DFT results

Ni₂Hg₃Te₂Cl₆ [P3̄m1] by GGA-PBE → volume 28.7 Å³ per atom
Lu₅Li₃O₉ [Pc] by HSE → volume 12.5 Å³ per atom
zinc telluride [Pa3̄] by GGA-PBE → volume 27.2 Å³ per atom [experimental value: ZnTe (F-43m): volume = 28.08 Å³/atom (diffraction)]
Mn2FeSb [Cmcm] by r²SCAN → volume 15.5 Å³ per atom
AuKCsP [Ama2] by r²SCAN → volume 32.1 Å³ per atom
FrScS2 [C2/c] by r²SCAN → volume 37.1 Å³ per atom
NaLu(IO3)4 [P1] by GGA-PBE → volume 17.0 Å³ per atom
BaMg3Te4 [I-42m] by r2SCAN+rVV10 → volume 33.6 Å³ per atom